| Formula | Case | measured | Theory | Theoretical direct band gap [eV] |
|---|---|---|---|---|
| B8 MgTe | (10-10) facet, 11.0 Å thick film | bulk MgTe (F-43m): band gap = 3.6 eV | HSEsol | 2.296 |